1. Cr2O3 (R-3c): HSEsol (remark: without LO-TO splitting) highest zone-center phonon 715 cm⁻¹
2. barium hexaferrite (BaFe$_{12}$O$_{19}$): r2SCAN+U, harmonic (remark: without LO-TO splitting) highest zone-center phonon 717 cm⁻¹; vs lab value: BaFe12O19 (M-type hexaferrite (magnetoplumbite), P63/mmc): highest zone-centre phonon = 720 cm⁻¹ (film, Raman scattering)
3. γ-copper(I) iodide: optB86b-vdW (remark: without LO-TO splitting) highest zone-center phonon 132 cm⁻¹; vs lab value: highest zone-centre phonon = 133 cm⁻¹ (single crystal, 80 K, Raman)
4. Cs2SnI6 (Fm-3m): DFT (LDA) (remark: without LO-TO splitting) highest zone-center phonon 162 cm⁻¹
5. monoclinic AgAuTe$_4$ (P2/c, no. 13): optB86b-vdW (remark: without LO-TO splitting) highest zone-center phonon 163 cm⁻¹; vs lab value: highest zone-centre phonon = 158 cm⁻¹ (300 K, polarized Raman)
6. beta-potassium chromate: PBE0 (remark: without LO-TO splitting) highest zone-center phonon 994 cm⁻¹
7. zinc-blende ZnTe: revPBE+D3 (remark: without LO-TO splitting) highest zone-center phonon 187 cm⁻¹; vs lab value: highest zone-centre phonon = 177 cm⁻¹ (zinc blende, single crystal, 300 K, off-resonance Raman)
8. rock-salt MgS (Fm-3m): revPBE+D3 (remark: without LO-TO splitting) highest zone-center phonon 271 cm⁻¹; vs lab value: highest zone-centre phonon = 240 cm⁻¹ (infrared spectroscopy)